According to HSE06 hybrid DFT, Ga2In2ZnAs4Te (P1, No. 1) has a calculated band-gap energy of 1.04 eV. According to HSE06 hybrid DFT, Al9Sb5Te6 (Pmm2, No. 25) has a calculated band-gap energy of 0.91 eV. According to HSE06 hybrid DFT, AlAgK2As2 (Ibam, No. 72) has a calculated band-gap energy of 1.37 eV. At the DD-RSH-CAM with spin-orbit coupling level, CuAlTe2 (I-42d) shows a calculated band-gap energy of 2.37 eV. Measurements on it find a band gap of 2.06 eV. According to HSE06 hybrid DFT, NbHfBa2O5N (P4mm, No. 99) has a calculated band-gap energy of 2.87 eV. At the HSE06 hybrid DFT level, Be2CuBS4 (Pmn2_1, No. 31) shows a calculated band-gap energy of 3.66 eV. According to HSE06 hybrid DFT, InCs3As2 (Pbca, No. 61) has a calculated band-gap energy of 1.28 eV. According to HSE06 hybrid DFT, rhombohedral perovskite CsGeI3 has a calculated band-gap energy of 1.11 eV. As measured, it has a band gap of 1.6 eV. According to HSE06 hybrid DFT, MgO2 (Pnnm) has a calculated band-gap energy of 5.65 eV. Measurements on MgO2 (Pa-3) find an optical gap of 4.41 eV (nanostructure, UV-Vis absorption). According to r2SCAN meta-GGA, WSi2 (F222, No. 22) (nonmagnetic calculation) has a calculated band-gap energy of 0.00 eV. Experiment gives WSi2 (hexagonal, P6222) a band gap of 0.4 eV (film, resistivity vs temperature). According to r2SCAN meta-GGA, TiNi7Li3O11 (P1, No. 1) has a calculated band-gap energy of 0.44 eV. According to HSE06 hybrid DFT, TlIn5P6 (P31m) has a calculated band-gap energy of 1.13 eV.